First-principles data

TiBi in Pm-3m
functional: DFT-HSE06
remark: doubtful: it includes the strain energy of another functional's geometry
heat of formation: 0.08 eV/atom

Ga2AlAs3 in Cm
functional: DFT-PBEsol
electron effective mass: 0.06 mₑ

C4N5S3 in P-1, -2% uniaxial strain along [010]
functional: HSE06+D3(BJ)
average volume per atom: 13.4 Å^3/atom
experiment: unstrained C4N5S3 (P-1): volume 14.26 Å³/atom (293 K, diffraction)

IrCu5 in R32, -1.5% biaxial strain in the (10-10) plane
functional: DFT-HSE06
average volume per atom: 12.3 Å^3/atom

CH7N7O4 in Pc
functional: HSE06+D3(BJ)
remark: doubtful: the cell isn't fully relaxed
electron effective mass: 6.24 mₑ

Ti5TaCo6 in Cmmm
functional: PET-OMat-S (machine-learned potential)
heat of formation: -0.35 eV/atom

Cs3FeSe4 in I4/mmm
functional: vdW-DF-C09
remark: not the ground state
total magnetic moment per atom: 0.47 μB per atom

Al4Co5 in I4/mmm
functional: HSE12s
calculated band gap: 0.00 eV

ordered Hf0.5Zr0.5GeO4 in Pm
functional: DFT-r2SCAN
average volume per atom: 11.4 Å^3/atom

Zr8W in I4/mmm
functional: DFT-r2SCAN
D(E) averaged from about 0.2 eV below to about 0.2 eV above EF: 1.531 states/eV per atom

Fe2Co5Ni in I4/mmm, -1% uniaxial strain along [001]
functional: DFT-PBEsol
total magnetic moment per atom: 1.68 μB per atom

TaCo4Ga3 in I4/mmm
functional: DFT-PBEsol
a-axis length: 4.087 Å
lattice constant c: 11.60 Å
ρ: 10.73 g/cm^3
average nearest-neighbour interatomic distance: 2.494 Å